Computed values

r2SCAN predicts that ScAlO3 (Pm-3m) has a calculated minimum direct band gap of 2.673 eV.
B3LYP gives orthorhombic CdV2O6 (Amm2) a calculated minimum direct band gap of 3.685 eV.
HSE06 predicts that Mg2Si (Fm-3m) (+3% biaxial strain in the (110) plane, other dimensions held) has a calculated minimum direct band gap of 2.006 eV, an elastic strain energy of 16.43 meV/atom and a mean biaxial stress (tension positive) of 3.863 GPa. Experimentally, unstrained Mg2Si (Fm-3m) has a smallest direct gap of 2.17 eV.
RS-DDH predicts that tetragonal ScCuO2 (P-42_1m) has a calculated minimum direct band gap of 2.291 eV. When ScCuO2 (3-layer polytype, R-3m) is measured, the optical gap is 3.88 eV (powder, UV-vis absorption spectra).
optB86b-vdW predicts that In2Al2P3As (R3m) (+3% biaxial strain in the (0001) plane, other dimensions held) has a calculated minimum direct band gap of 0.528 eV.
HSE06 gives tetragonal ordered SnS0.8Se0.2 (I4/mmm) (at the lattice parameters of Pb5S4Se) a calculated minimum direct band gap of 0.241 eV. In the lab, SnS0.8Se0.2 (alloy, orthorhombic, Pnma) shows a smallest direct gap of 1.2 eV (film, UV-Vis transmission).
TM predicts that InGaS2 (Pmn21) (-2.4% uniaxial strain along [010]) has a calculated minimum direct band gap of 2.229 eV.
HSE06 predicts that monoclinic RbK2InCl4 (P2/m) (+1.5% (001) biaxial strain, out-of-plane dimension fixed) has a calculated minimum direct band gap of 4.442 eV.
HSE12 gives Be2SrAs2 (P-3m1) a calculated minimum direct band gap of 1.922 eV and a direction-averaged hole mass m_h (harmonic mean) of 0.232 m_0.
HSE06 predicts that trigonal MgO (P3m1) has a calculated minimum direct band gap of 5.221 eV. In experiments on MgO (Fm-3m), the band gap is 7.6 eV.
r²SCAN+SOC predicts that rhombohedral ordered Mg0.5Cd0.5Se0.5Te0.5 (R3m) has a calculated minimum direct band gap of 1.272 eV.
r²SCANh predicts that tetragonal ordered AgIn0.5Ga0.5Te2 (I-4) (external pressure of 4 GPa) has a calculated minimum direct band gap of 1.443 eV. Measurements on AgIn0.5Ga0.5Te2 (alloy, I-42d) find a band gap of 1.16 eV (film, 295 K, optical absorption edge).
PBEsol gives monoclinic PdSeO4 (C2/c) (at the lattice parameters of PdSO4) a calculated minimum direct band gap of 1.510 eV.
HSE06 predicts that cubic Cs3TeO4F (P-43m) (+3% (111) biaxial strain, out-of-plane dimension fixed) has a calculated minimum direct band gap of 4.987 eV.
HSE06 predicts that rhombohedral ordered Cd0.5Zn0.5Se0.5Te0.5 (R3m) (+1.6% (10-10) biaxial strain, out-of-plane dimension fixed) has a calculated minimum direct band gap of 1.447 eV.
HSE06 gives trigonal Al2BP3 (P3m1) (external pressure of 6 GPa) a calculated minimum direct band gap of 2.315 eV.
PBEsol+D3(BJ) predicts that NaInS2 (R-3m) (on the lattice of NaInSe2) has a calculated minimum direct band gap of 1.755 eV.
HISS predicts that cubic Fr2KScI6 (Fm-3m) has a calculated minimum direct band gap of 4.032 eV.
LDA predicts that tetragonal Na2ZnSiS4 (I-4) (at the lattice parameters of Na2ZnSiSe4) has a calculated minimum direct band gap of 2.567 eV.
HSE06 gives cubic Cu3AsS4 (P-43m) (remark: doubtful) a calculated minimum direct band gap of 0.867 eV. As measured, Cu3AsS4 (Pmn21) has a smallest direct gap of 1.44 eV (optical and photocurrent spectra).
HSE06 gives tetragonal AgZnVO4 (I-4) ((100) in-plane biaxial strain of +1.6%) a calculated minimum direct band gap of 4.165 eV, an elastic strain energy of 1.860 meV/atom and a mean biaxial stress (tension positive) of 1.196 GPa.
HSE06 gives KNa2BiBr6 (R3) (-0.8% biaxial strain in the (0001) plane) a calculated minimum direct band gap of 4.601 eV, an elastic strain energy of 0.325 meV/atom and a mean biaxial stress (tension positive) of -0.190 GPa.
HSE06 predicts that ScBiSbInO6 (R3) (at 4 GPa) has a calculated minimum direct band gap of 4.063 eV.
PBEsol gives monoclinic ordered Hf0.5Zr0.5O2 (Pc) (+1% (001) biaxial strain, out-of-plane dimension fixed) a calculated minimum direct band gap of 4.125 eV.
vdW-DF-cx predicts that SnSi7 (Cm) (+1.6% biaxial strain in the (001) plane) has a calculated minimum direct band gap of 0.516 eV.
HSE06 gives zincblende GaN (F-43m) (+2.4% (110) biaxial strain, out-of-plane dimension fixed) a calculated minimum direct band gap of 2.587 eV. In the lab, unstrained GaN (zinc blende, F-43m) shows a band gap of 3.28 eV (direct).
GW (G0W0 from r²SCAN) predicts that rhombohedral CaAl2As2 (R-3m) has a calculated minimum direct band gap of 1.902 eV.
HSE06 predicts that rhombohedral Li2NaInCl6 (R3) ((10-10) in-plane biaxial strain of -0.8%) has a calculated minimum direct band gap of 5.176 eV, an elastic strain energy of 0.402 meV/atom and a mean biaxial stress (tension positive) of -0.366 GPa.
mBJ predicts that trigonal ScAgTe2 (P-3m1) has a calculated minimum direct band gap of 1.250 eV.
PBE0 gives tetragonal Bi2O2Se (I4/mmm) (external pressure of 10 GPa) a calculated minimum direct band gap of 2.945 eV.
DD-r²SCANH gives tetragonal ordered Sc0.5Al0.5N (P4/mmm) (+1.6% (001) biaxial strain, out-of-plane dimension fixed) a calculated minimum direct band gap of 1.908 eV.
PBEsol0 gives monoclinic LiSO3F (C2/m) a calculated minimum direct band gap of 8.864 eV.